Computed values

formula  space group  case  theory  remark  electron affinity [eV]  experimental value
Ga2InP3(110) surface  Cmc21  t_film = 3.9 Å  DFT-LDA  -  3.76  -
MgSiO3(001) surface  C2/m  t_film = 16.5 Å  DFT-LDA  -  3.58  -
BiAlO3(11-20) surface  R-3  t_film = 7.6 Å  PBE+D3(BJ)  -  3.46  -
Zn4CaSrP4(010) surface  C2/m  t_film = 6.0 Å  DFT (PBEsol)  -  3.33  -
ordered In0.5Ga0.5Se  P63mc  two-dimensional structure, N = 2 layers  HSE06@PBE  doubtful  4.09  -
ordered InSe0.5S0.5  P63mc  two-dimensional structure, 1L  DFT-LDA  doubtful  4.91  -
ordered Zr0.5Ti0.5O2(010) surface  P21212  t_film = 10.3 Å  HSE06 hybrid DFT  -  3.30  -
LiH(110) surface  Fm-3m  t_film = 12.6 Å  HSE03  -  1.10  -
YOCl(101) surface  P4/nmm  t_film = 13.2 Å  DFT-LDA  -  2.27  -
Bi2Ba2O2Se3(010) surface  C2/m  t_film = 8.3 Å  DFT (PBE)  -  2.67  -
ordered Sn0.5Ge0.5O2(100) surface  Cmmm  t_film = 9.8 Å  PBE0@PBE  -  6.84  -
NbYO4(100) surface  P21  t_film = 10.4 Å  DFT (PBE)  -  3.90  -
SiO2(010) surface  Cc  t_film = 13.2 Å  DFT (PBE)  -  4.95  SiO2 (phase not stated): electron affinity = 0.9 eV
monoclinic WZnO4(001) surface  -  t_film = 10.0 Å  HSE06@PBE  -  3.95  -
ScCsF4(100) surface  I-4m2  t_film = 16.2 Å  DFT (PBE)  -  2.32  -
Ti2NCl  P-6m2  (11-20) surface, 4.5 Å film  DFT (PBE)  -  4.10  -
SnGeSi4(010) surface  Imm2  H-capped slab of thickness 6.0 Å  WC  -  3.23  -
AlGaS3(010) surface  Cc  t_film = 9.6 Å  HSE06@PBE  -  3.98  -
PbSnBa2O6  -  film, in (100) orientation,, film thickness ~9 Å  HSEsol  -  5.25  -
3C-SiC  F-43m  (110) surface, 6.2 Å film, hydrogen-capped  DFT (PBE)  -  2.71  -
wurtzite InSb(11-20) surface  -  t_film = 6.9 Å  DFT-LDA  -  4.44  InSb (F-43m): electron affinity = 4.59 eV
B1 RbBr(110) surface  -  t_film = 12.4 Å  r2SCAN+D4  -  1.26  -
ordered Mg0.25Zn0.75S(100) surface  Pmn21  t_film = 9.6 Å  PBE+D3(BJ)  -  2.87  -
BN  -  Ge_B center in a sheet, 1 out of 16  DFT-LDA  doubtful  4.50  -